Relaxed structures from a DFT study of C on Si's site in ZrSiO4 (I41/amd)

They can include metastable forms and reference structures, such as a clean host or a free molecule. Learned potentials proposed many of the starting structures, and made any amorphous part.

A periodic cell (CO64Si15Zr16), relaxed in r2SCAN with forces of up to 0.41 eV/Å left:
96
Lattice="6.6226 -6.6226 5.988 6.6226 6.6226 5.988 -6.6226 -6.6226 5.988" pbc="T T T"
O -1.222 -1.673 2.675
O 1.222 -1.672 2.675
Si 0 -1.663 3.749
Zr 3.283 1.655 3.691
O 3.309 -2.877 4.165
O 3.302 -0.436 4.162
O 0 -2.88 4.821
O 0 -0.442 4.811
Zr 0.001 -4.967 5.24
Si 3.312 -1.656 5.24
O 2.079 1.655 5.59
O 4.518 1.655 5.645
O -4.526 -4.967 5.67
O -2.087 -4.968 5.658
O 2.088 -4.968 5.658
O 4.527 -4.967 5.67
O 2.09 -1.658 6.314
O 4.532 -1.667 6.318
Si -3.304 -4.968 6.731
Si 3.305 -4.968 6.731
Zr 0 -1.642 6.75
Si 3.287 1.655 6.7
Zr 6.623 -1.683 6.789
Zr 6.622 4.999 6.789
O 0 -6.193 7.174
O 0.001 -3.742 7.174
O 6.623 0.429 7.156
O 6.624 2.883 7.157
O 6.623 -6.061 7.332
O 6.623 -3.879 7.338
O -3.294 -6.189 7.804
O 3.295 -6.19 7.804
O -3.294 -3.746 7.805
O 3.295 -3.746 7.804
O 3.281 0.437 7.781
O 3.281 2.872 7.782
Zr -3.303 -8.287 8.234
Zr 3.303 -8.287 8.233
Si 0.001 -4.968 8.241
C 6.624 -4.965 8.233
Zr 3.303 -1.648 8.233
Si 6.623 1.656 8.227
O -1.217 -8.31 8.687
O 1.218 -8.31 8.687
O -1.217 -1.626 8.686
O 1.218 -1.626 8.686
O 5.401 -1.638 8.663
O 7.844 -1.638 8.663
O 5.532 -4.969 9.134
O 7.714 -4.969 9.133
O -1.226 -4.967 9.311
O 1.228 -4.968 9.311
O 5.398 1.655 9.294
O 7.848 1.655 9.294
Zr 3.342 -4.968 9.678
Si 6.623 -1.649 9.737
Zr 3.297 1.655 9.718
Zr 9.949 1.655 9.719
Si 0 -8.304 9.768
Si 0 -1.632 9.767
O 3.322 -7.059 10.15
O 3.323 -2.876 10.15
O 9.923 -2.876 10.15
O 3.314 -9.5 10.154
O 3.313 -0.434 10.154
O 9.933 -0.435 10.154
O 0 -7.073 10.823
O 0 -2.863 10.822
O 6.622 -2.871 10.797
O 6.622 -0.433 10.81
O 0 -9.512 10.879
O 0 -0.423 10.876
Zr 6.623 -4.968 11.135
Si 3.311 -8.279 11.228
Zr 0 -4.966 11.228
Si 3.312 -1.656 11.228
Si 9.934 -1.656 11.228
Zr 0 -11.591 11.32
O 2.106 -4.968 11.633
O 4.545 -4.968 11.578
O 2.091 -8.289 12.306
O 4.533 -8.281 12.302
O 4.533 -1.654 12.302
O 8.712 -1.654 12.302
O 2.091 -1.645 12.306
O 11.154 -1.646 12.306
Si 3.337 -4.968 12.688
Zr 6.623 -1.671 12.738
O 6.623 -6.185 13.14
O 6.623 -3.751 13.14
O 3.342 -6.185 13.769
O 3.342 -3.75 13.77
Zr 3.32 -8.27 14.222
Si 6.623 -4.968 14.222
O 5.406 -4.967 15.303
O 7.84 -4.967 15.304

A periodic cell (CO64Si15Zr16, charge +2), relaxed in r2SCAN with forces of up to 0.48 eV/Å left:
96
Lattice="6.6226 -6.6226 5.988 6.6226 6.6226 5.988 -6.6226 -6.6226 5.988" pbc="T T T"
O -1.193 -1.593 2.638
O 1.2 -1.603 2.606
Si 0.018 -1.629 3.735
Zr 3.37 1.664 3.701
O 3.322 -2.875 4.149
O 3.294 -0.43 4.161
O 0.009 -2.876 4.775
O 0.112 -0.436 4.826
Zr 0.025 -4.966 5.228
Si 3.328 -1.661 5.232
O -4.518 -5.08 5.598
O 2.154 -4.957 5.649
O 4.532 1.648 5.634
O 2.09 1.661 5.583
O -2.073 -4.992 5.65
O 4.637 -4.978 5.705
O 2.12 -1.69 6.326
O 4.568 -1.685 6.289
Si -3.309 -4.984 6.698
Si 3.368 -4.981 6.74
Zr 0.028 -1.662 6.734
Zr 6.661 -1.603 6.728
Si 3.297 1.644 6.695
Zr 6.621 4.783 6.749
O 0.013 -6.185 7.134
O 7.138 -3.915 7.113
O 0.008 -3.742 7.148
O 6.625 0.407 7.149
O 6.618 2.816 7.151
O -3.383 -6.173 7.814
O 3.288 -6.206 7.807
O -3.286 -3.756 7.772
O 3.334 -3.778 7.838
O 3.309 0.42 7.765
O 3.312 2.858 7.777
Zr -3.297 -8.287 8.222
Zr 3.297 -8.289 8.229
O 5.739 -5.106 8.199
Si -0.016 -4.969 8.2
C 6.948 -4.547 8.191
Zr 3.321 -1.682 8.226
Si 6.637 1.604 8.242
O 1.213 -8.303 8.639
O 5.45 -1.766 8.602
O 7.86 -1.671 8.647
O -1.219 -8.267 8.654
O -1.197 -1.605 8.684
O 1.232 -1.616 8.696
O 7.705 -4.713 9.175
O -1.234 -4.986 9.277
O 1.17 -4.975 9.304
O 5.418 1.626 9.293
O 7.857 1.636 9.298
O 5.309 -5.289 9.52
Si 0.004 -8.272 9.714
Si 6.636 -1.681 9.72
Zr 3.351 1.625 9.696
Zr 9.931 1.65 9.727
Zr 3.196 -4.993 9.754
Si 0.012 -1.621 9.77
O 3.336 -9.531 10.149
O 3.257 -7.09 10.147
O 9.958 -2.881 10.133
O 3.362 -0.466 10.117
O 3.312 -2.903 10.162
O 9.959 -0.435 10.16
O 0.015 -9.487 10.81
O 0.013 -7.06 10.793
O -0.008 -2.888 10.799
O 6.6 -2.904 10.787
O 6.62 -0.449 10.776
O 0.006 -0.431 10.928
Zr 0.043 -11.546 11.052
Si 3.327 -8.304 11.22
Zr -0.019 -4.994 11.198
Si 3.314 -1.668 11.216
Si 9.948 -1.664 11.22
Zr 6.6 -4.982 11.279
O 2.059 -4.981 11.663
O 4.51 -4.993 11.66
O 2.109 -8.296 12.297
O 4.558 -8.269 12.285
O 2.077 -1.654 12.279
O 8.719 -1.679 12.28
O 11.171 -1.666 12.301
O 4.522 -1.649 12.305
Si 3.291 -4.978 12.73
Zr 6.624 -1.65 12.7
O 6.634 -6.187 13.13
O 6.61 -3.744 13.125
O 3.301 -6.191 13.806
O 3.291 -3.749 13.79
Zr 3.344 -8.275 14.211
Si 6.622 -4.963 14.178
O 7.845 -4.964 15.246
O 5.419 -4.964 15.267

A periodic cell (CO64Si15Zr16, charge -2), relaxed in r2SCAN with forces of up to 0.33 eV/Å left:
96
Lattice="6.6226 -6.6226 5.988 6.6226 6.6226 5.988 -6.6226 -6.6226 5.988" pbc="T T T"
O 1.241 -1.678 2.681
O -1.198 -1.615 2.661
Si 0.014 -1.662 3.741
Zr 3.318 1.656 3.734
O 3.322 -2.88 4.189
O 3.338 -0.444 4.194
O -0.034 -2.883 4.812
O 0.052 -0.457 4.81
Zr -0.156 -4.966 5.29
Si 3.332 -1.666 5.259
O -4.546 -4.965 5.421
O 2.057 1.657 5.576
O -2.23 -4.966 5.723
O 2.051 -4.967 5.686
O 4.514 -4.965 5.693
O 4.512 1.657 5.68
O 2.102 -1.67 6.318
O 4.552 -1.691 6.33
Zr 0.009 -1.63 6.739
Si 3.244 1.656 6.697
Si -3.656 -4.965 6.822
Si 3.281 -4.966 6.755
Zr 6.663 -1.743 6.769
Zr 6.665 5.057 6.77
O -0.036 -6.191 7.181
O 6.954 -6.079 7.151
O 6.954 -3.854 7.154
O -0.036 -3.741 7.181
O 6.613 0.42 7.181
O 6.612 2.892 7.181
C 7.738 -4.964 7.692
O -3.22 -6.226 7.829
O 3.279 -6.197 7.81
O -3.218 -3.707 7.83
O 3.279 -3.735 7.811
O 3.263 0.428 7.768
O 3.263 2.885 7.768
Zr 3.318 -8.262 8.241
Zr 3.318 -1.67 8.24
Si 6.608 1.656 8.241
Zr -3.286 -8.262 8.25
Si -0.018 -4.966 8.253
O 5.425 -1.695 8.649
O -1.21 -8.286 8.676
O 1.224 -8.286 8.674
O -1.21 -1.647 8.676
O 1.224 -1.646 8.673
O 7.864 -1.632 8.669
O 7.881 -4.965 9.078
O -1.221 -4.967 9.345
O 1.197 -4.966 9.316
O 5.371 1.656 9.306
O 7.808 1.656 9.33
O 5.3 -4.968 9.436
Si 0.006 -8.275 9.747
Si 0.006 -1.658 9.746
Si 6.637 -1.649 9.729
Zr 3.279 1.657 9.712
Zr 3.384 -4.966 9.759
Zr 9.882 1.657 9.76
O 3.351 -9.483 10.128
O 3.351 -0.449 10.128
O 3.301 -7.067 10.168
O 3.302 -2.865 10.166
O 9.96 -2.865 10.182
O 9.945 -0.43 10.177
O -0.022 -9.501 10.813
O 0.012 -7.072 10.83
O 0.011 -2.861 10.83
O 6.674 -2.854 10.798
O -0.021 -0.432 10.813
O 6.59 -0.427 10.8
Zr 6.502 -4.967 11.005
Zr -0.018 -11.59 11.208
Si 3.334 -8.287 11.228
Zr -0.002 -4.967 11.243
Si 3.334 -1.646 11.227
Si 9.955 -1.644 11.247
O 2.059 -4.966 11.686
O 4.506 -4.966 11.749
O 2.116 -8.309 12.299
O 4.55 -8.251 12.298
O 4.55 -1.682 12.298
O 2.116 -1.626 12.298
O 8.725 -1.64 12.307
O 11.175 -1.619 12.318
Zr 6.631 -1.68 12.727
Si 3.261 -4.967 12.767
O 6.574 -6.207 13.129
O 6.575 -3.725 13.129
O 3.252 -6.193 13.828
O 3.253 -3.741 13.828
Zr 3.337 -8.293 14.239
Si 6.561 -4.966 14.165
O 7.792 -4.966 15.215
O 5.351 -4.967 15.266

A periodic cell (CO64Si15Zr16, charge -1, atomic moments summing to 0.7 μB), relaxed in r2SCAN with forces of up to 0.37 eV/Å left:
96
Lattice="6.6226 -6.6226 5.988 6.6226 6.6226 5.988 -6.6226 -6.6226 5.988" pbc="T T T"
O 1.232 -1.667 2.682
O -1.214 -1.646 2.675
Si 0.006 -1.657 3.745
Zr 3.304 1.656 3.698
O 3.325 -2.876 4.182
O 3.309 -0.438 4.154
O -0.001 -2.884 4.809
O 0.029 -0.451 4.819
Zr 0.012 -4.966 5.245
Si 3.319 -1.649 5.244
O -4.496 -4.966 5.614
O -2.068 -4.966 5.648
O 2.054 1.657 5.553
O 4.501 1.657 5.644
O 2.124 -4.967 5.671
O 4.577 -4.966 5.697
O 2.093 -1.658 6.309
O 4.53 -1.658 6.319
Si -3.29 -4.966 6.706
Zr 0.011 -1.637 6.74
Si 3.245 1.657 6.678
Si 3.344 -4.966 6.759
Zr 6.644 -1.689 6.773
Zr 6.645 5.002 6.774
O 0.004 -6.187 7.164
O 6.844 -6.061 7.229
O 6.844 -3.871 7.229
O 0.004 -3.744 7.164
O 6.621 0.431 7.165
O 6.621 2.882 7.164
O -3.296 -6.186 7.782
O 3.307 -6.198 7.807
O -3.295 -3.747 7.782
O 3.307 -3.735 7.807
O 3.258 0.44 7.766
O 3.258 2.873 7.767
C 7.14 -4.966 7.909
Zr -3.303 -8.28 8.232
Zr 3.316 -8.267 8.233
Si 0.002 -4.966 8.239
Zr 3.316 -1.665 8.232
Si 6.62 1.657 8.227
O -1.22 -8.286 8.674
O 1.221 -8.293 8.673
O 5.41 -1.664 8.662
O -1.22 -1.646 8.674
O 1.22 -1.639 8.673
O 7.855 -1.642 8.669
O 7.776 -4.965 9.056
O -1.243 -4.966 9.292
O 1.196 -4.966 9.322
O 5.393 1.656 9.289
O 7.833 1.656 9.317
O 5.304 -4.967 9.463
Si 0.001 -8.282 9.747
Si 0.001 -1.65 9.746
Si 6.629 -1.653 9.733
Zr 3.31 1.656 9.688
Zr 3.384 -4.966 9.766
Zr 9.931 1.657 9.751
O 3.332 -9.51 10.146
O 9.931 -2.872 10.142
O 3.333 -0.423 10.146
O 3.305 -7.077 10.163
O 3.305 -2.855 10.161
O 9.948 -0.434 10.171
O -0.002 -9.509 10.824
O -0.008 -7.067 10.814
O -0.008 -2.866 10.813
O 6.652 -2.859 10.806
O -0.001 -0.424 10.825
O 6.622 -0.426 10.798
Zr 6.487 -4.967 11.085
Zr 0.024 -11.589 11.195
Si 3.327 -8.291 11.227
Zr -0.006 -4.966 11.226
Si 9.942 -1.661 11.232
Si 3.326 -1.641 11.227
O 2.056 -4.966 11.686
O 4.499 -4.966 11.764
O 2.12 -8.293 12.307
O 4.548 -8.279 12.299
O 4.549 -1.654 12.299
O 8.716 -1.652 12.297
O 11.153 -1.653 12.307
O 2.12 -1.642 12.307
Zr 6.634 -1.672 12.729
Si 3.25 -4.966 12.771
O 6.607 -6.2 13.148
O 6.607 -3.732 13.148
O 3.264 -6.19 13.835
O 3.265 -3.743 13.836
Zr 3.32 -8.276 14.22
Si 6.603 -4.966 14.189
O 5.392 -4.967 15.284
O 7.823 -4.966 15.274

A periodic cell (CO64Si15Zr16, charge +1, atomic moments summing to 0.9 μB), relaxed in r2SCAN with forces of up to 0.17 eV/Å left:
96
Lattice="6.6226 -6.6226 5.988 6.6226 6.6226 5.988 -6.6226 -6.6226 5.988" pbc="T T T"
O -1.221 -1.674 2.67
O 1.217 -1.674 2.67
Si -0.002 -1.661 3.747
Zr 3.333 1.655 3.705
O 3.312 -2.88 4.169
O 3.298 -0.435 4.165
O -0.003 -2.872 4.825
O -0.001 -0.421 4.793
Zr -0.002 -4.968 5.242
Si 3.308 -1.658 5.242
O 2.082 1.655 5.589
O 4.52 1.655 5.65
O -4.549 -4.966 5.692
O -2.099 -4.968 5.66
O 2.095 -4.967 5.659
O 4.544 -4.969 5.691
O 2.086 -1.656 6.315
O 4.53 -1.668 6.319
Si -3.31 -4.968 6.738
Si 3.306 -4.968 6.738
Si 3.286 1.655 6.704
Zr -0.002 -1.648 6.751
Zr 6.62 -1.629 6.782
Zr 6.62 4.94 6.782
O -0.002 -6.192 7.172
O -0.002 -3.743 7.173
O 6.621 0.438 7.158
O 6.621 2.872 7.159
O 6.621 -6.058 7.353
O 6.615 -3.879 7.358
O -3.296 -6.187 7.815
O 3.29 -6.187 7.814
O -3.294 -3.749 7.815
O 3.293 -3.75 7.815
O 3.28 0.438 7.784
O 3.28 2.871 7.785
Zr -3.302 -8.292 8.236
Zr 3.298 -8.291 8.237
Si -0.002 -4.968 8.235
C 6.617 -4.965 8.232
Zr 3.298 -1.645 8.236
Si 6.621 1.655 8.238
O -1.219 -8.309 8.689
O 1.214 -8.309 8.689
O -1.219 -1.628 8.688
O 1.214 -1.628 8.688
O 5.401 -1.636 8.658
O 7.839 -1.64 8.658
O 5.531 -4.971 9.119
O 7.71 -4.965 9.117
O -1.218 -4.968 9.315
O 1.215 -4.968 9.315
O 5.396 1.654 9.301
O 7.846 1.655 9.301
Zr 3.285 -4.968 9.694
Si 6.62 -1.652 9.735
Zr 3.302 1.655 9.721
Zr 9.94 1.655 9.718
Si -0.002 -8.303 9.77
Si -0.002 -1.634 9.768
O 3.308 -9.502 10.158
O 3.32 -7.058 10.154
O 3.321 -2.877 10.153
O 9.921 -2.878 10.153
O 3.307 -0.433 10.158
O 9.933 -0.433 10.158
O -0.002 -7.069 10.823
O -0.003 -2.867 10.823
O 6.618 -2.892 10.781
O 6.622 -0.442 10.813
O -0.003 -9.507 10.886
O -0.002 -0.43 10.885
Si 3.31 -8.28 11.231
Zr -0.001 -4.969 11.233
Zr 6.621 -4.968 11.195
Si 3.31 -1.656 11.231
Si 9.931 -1.656 11.23
Zr -0.002 -11.592 11.265
O 2.099 -4.968 11.638
O 4.538 -4.968 11.577
O 2.087 -8.292 12.307
O 4.533 -8.278 12.303
O 4.532 -1.657 12.303
O 8.709 -1.659 12.303
O 2.087 -1.646 12.307
O 11.153 -1.645 12.307
Si 3.332 -4.968 12.692
Zr 6.621 -1.666 12.74
O 6.621 -6.183 13.142
O 6.621 -3.753 13.143
O 3.339 -6.185 13.772
O 3.339 -3.751 13.772
Zr 3.321 -8.267 14.224
Si 6.621 -4.968 14.225
O 5.406 -4.968 15.307
O 7.836 -4.968 15.307

A periodic cell (CO168Si41Zr42), relaxed in r2SCAN:
252
Lattice="-13.2452 0 5.988 -6.6226 -13.2452 0 3.3113 3.3113 14.9701" pbc="T T T"
O -4.535 -8.294 0.34
Si -3.313 -4.967 0.75
O -6.62 -12.684 1.339
O -6.62 -10.497 1.344
O -9.945 -12.808 1.812
O -3.31 -6.186 1.823
O -3.313 -3.748 1.822
C -6.62 -11.587 2.246
Si -6.624 -4.983 2.247
Zr -3.32 -1.66 2.244
O -7.843 -8.266 2.678
O -5.403 -8.267 2.679
O -5.409 -1.663 2.667
O -1.221 -1.665 2.677
O -7.715 -11.589 3.15
O -5.527 -11.59 3.15
O -12.001 -11.589 3.31
O -7.845 -4.974 3.319
O -5.403 -4.975 3.32
Zr -9.896 -11.589 3.683
Zr -9.935 -4.964 3.744
Zr -3.311 -4.967 3.747
Si -6.629 -1.66 3.74
Si -6.623 -8.275 3.75
O -9.919 -9.5 4.151
O -9.94 -7.06 4.164
O -3.305 -7.062 4.167
O -9.943 -2.873 4.174
O -3.317 -2.873 4.165
O -3.298 -0.433 4.151
O -13.244 -9.488 4.814
O -6.623 -9.496 4.808
O -6.623 -7.057 4.822
O -13.249 -7.047 4.816
O -6.627 -2.877 4.816
O -6.622 -0.439 4.811
O -0.001 -0.437 4.809
Zr -6.621 -11.589 5.141
Zr -13.229 -11.586 5.231
Si -9.931 -8.284 5.232
Zr -6.622 -4.969 5.245
Zr -13.246 -4.945 5.242
Si -9.941 -1.653 5.247
Si -3.309 -1.649 5.232
O -11.135 -11.59 5.635
O -8.698 -11.592 5.59
O -17.768 -11.589 5.671
O -15.327 -11.589 5.657
O -11.153 -4.964 5.665
O -8.715 -4.968 5.664
O -4.529 -4.97 5.667
O -2.093 -4.971 5.668
O -15.34 -8.271 6.316
O -11.152 -8.283 6.304
O -8.713 -8.278 6.306
O -4.531 -8.278 6.309
O -8.717 -1.661 6.315
O -4.529 -1.651 6.305
O -2.092 -1.658 6.307
O -11.157 -1.64 6.328
Si -16.545 -11.589 6.729
Si -9.909 -11.593 6.697
Zr -13.244 -8.267 6.733
Zr -6.621 -8.288 6.737
Si -9.933 -4.97 6.737
Si -3.311 -4.97 6.743
Zr -6.621 -1.654 6.734
Zr -13.247 -1.614 6.794
O -6.621 -10.369 7.144
O 0.003 0.435 7.144
O -13.244 -10.364 7.154
O -13.245 -6.166 7.16
O -6.618 -6.187 7.168
O -13.246 -3.721 7.166
O -6.617 -3.748 7.166
O -6.621 0.439 7.153
O -16.54 -10.369 7.801
O -9.906 -10.376 7.778
O -9.934 -6.19 7.809
O -3.311 -6.191 7.817
O -9.932 -3.75 7.81
O -3.311 -3.75 7.814
O -9.918 0.437 7.802
O -3.284 0.436 7.779
Si -13.256 -11.585 8.226
Si -6.624 -11.59 8.215
Zr -16.551 -8.274 8.235
Zr -9.93 -8.284 8.226
Zr -3.313 -8.281 8.239
Si -6.618 -4.968 8.241
Si -13.245 -4.948 8.235
Zr -9.929 -1.66 8.234
Zr -3.308 -1.66 8.229
O -14.461 -8.272 8.657
O -12.023 -8.274 8.652
O -7.842 -8.28 8.658
O -5.403 -8.28 8.66
O -12.026 -1.665 8.666
O -7.838 -1.656 8.659
O -5.399 -1.654 8.655
O -1.221 -1.656 8.659
O -14.482 -11.588 9.297
O -12.033 -11.589 9.296
O -14.465 -4.957 9.309
O -12.024 -4.957 9.308
O -7.84 -4.967 9.311
O -5.399 -4.967 9.319
O -1.22 1.654 9.295
O 1.215 1.656 9.303
Zr -16.59 -11.588 9.673
Si -13.239 -8.274 9.728
Si -6.623 -8.279 9.731
Zr -9.932 -4.971 9.733
Zr -3.311 -4.978 9.749
Si -13.246 -1.657 9.737
Si -6.617 -1.657 9.73
Si -0.001 -1.656 9.733
Zr -3.312 1.651 9.715
O -16.569 -9.5 10.142
O -9.937 -9.505 10.142
O -9.948 -0.432 10.14
O -3.314 -0.441 10.146
O -9.934 -7.064 10.153
O -3.309 -7.065 10.169
O -9.929 -2.872 10.153
O -3.312 -2.885 10.163
O -13.244 -9.496 10.798
O -6.622 -9.499 10.803
O -13.241 -7.056 10.803
O -6.621 -7.059 10.805
O -13.246 -2.875 10.809
O -6.617 -2.876 10.805
O -6.622 -0.436 10.801
O 0 -0.436 10.805
Zr -13.258 -11.589 11.221
Si -16.557 -8.285 11.225
Si -9.934 -8.287 11.222
Zr -13.245 -4.964 11.233
Zr -6.62 -4.97 11.236
Si -3.313 -1.658 11.226
Si -9.936 -1.649 11.221
Zr -0.004 1.657 11.225
Si -3.307 -8.283 11.25
O -17.792 -11.586 11.579
O -15.355 -11.586 11.627
O -4.538 1.649 11.645
O -2.096 1.65 11.645
O -11.152 -4.966 11.653
O -8.713 -4.966 11.655
O -4.528 -5 11.685
O -2.095 -4.999 11.686
O 2.089 1.687 11.676
O -15.337 -8.285 12.296
O -11.154 -8.285 12.296
O -8.714 -8.286 12.294
O -4.529 -8.284 12.319
O -11.154 -1.655 12.296
O -4.531 -1.663 12.301
O -2.095 -1.66 12.302
O -8.716 -1.648 12.294
Si -16.582 -11.586 12.688
Zr -13.245 -8.278 12.724
Zr -6.613 -8.281 12.726
Si -9.934 -4.965 12.727
Zr -6.624 -1.654 12.724
Zr -0.001 -1.654 12.726
Zr -13.246 -1.646 12.725
Si -3.318 1.647 12.718
Si -3.312 -4.995 12.766
O -13.259 -10.372 13.146
O -6.638 0.438 13.146
O -6.627 -10.37 13.152
O -13.25 -6.186 13.154
O -6.624 -6.187 13.155
O -13.25 -3.747 13.156
O -6.618 -3.747 13.156
O 0.002 0.437 13.155
O -16.589 -10.371 13.773
O -9.938 -10.379 13.794
O -9.935 -6.185 13.799
O -3.313 -3.767 13.825
O -9.935 -3.743 13.798
O -9.966 0.443 13.769
O -3.315 0.428 13.794
O -3.311 -6.205 13.875
Zr -9.932 -8.283 14.217
Si -13.251 -4.966 14.228
Si -6.618 -4.968 14.229
Zr -3.314 -1.673 14.224
Zr -9.938 -1.647 14.217
Si -6.636 1.656 14.222
Si 0.002 1.658 14.226
Zr -3.307 -8.28 14.322
O -14.465 -8.282 14.648
O -12.025 -8.28 14.645
O -7.843 -8.279 14.639
O -12.027 -1.653 14.648
O -5.407 -1.654 14.647
O -1.221 -1.66 14.648
O -7.847 -1.647 14.644
O -5.403 -8.278 14.653
O -14.469 -4.968 15.307
O -12.029 -4.966 15.299
O -7.841 -4.96 15.297
O -5.401 -4.981 15.31
O -1.221 1.649 15.295
O -7.859 1.657 15.294
O -5.414 1.654 15.293
O 1.219 1.671 15.307
Si -13.243 -8.279 15.72
Si -6.625 -8.277 15.711
Zr -9.938 -4.964 15.719
Si -6.628 -1.649 15.718
Zr -3.319 1.646 15.713
Zr -9.948 1.667 15.718
Zr -3.312 -5.004 15.779
O -16.555 -9.497 16.148
O -9.926 -9.502 16.139
O -9.925 -7.058 16.14
O -9.935 -2.865 16.143
O -3.312 -2.9 16.149
O -3.313 -0.455 16.141
O -9.936 -0.42 16.142
O -13.243 -9.498 16.793
O -13.242 -7.059 16.793
O -6.634 -7.057 16.782
O -13.248 -2.875 16.796
O -6.627 -2.87 16.79
O -6.63 -0.431 16.794
Si -9.918 -8.28 17.211
Zr -13.249 -4.969 17.224
Zr -6.63 -4.96 17.215
Si -9.935 -1.643 17.214
Zr -6.632 1.66 17.22
O -11.157 -4.96 17.641
O -8.718 -4.958 17.64
O -4.537 1.649 17.637
O -8.722 1.688 17.667
O -15.331 -8.283 18.308
O -11.136 -8.279 18.286
O -11.154 -1.64 18.289
O -8.717 -1.639 18.289
Zr -13.243 -8.278 18.715
Si -9.938 -4.956 18.714
Si -9.939 1.684 18.746
O -13.243 -6.186 19.143
O -13.253 -3.747 19.146
O -6.621 2.876 19.142
O -9.938 0.458 19.809
O -9.937 2.892 19.857
Si -13.252 -4.969 20.217
O -12.027 -1.651 20.636
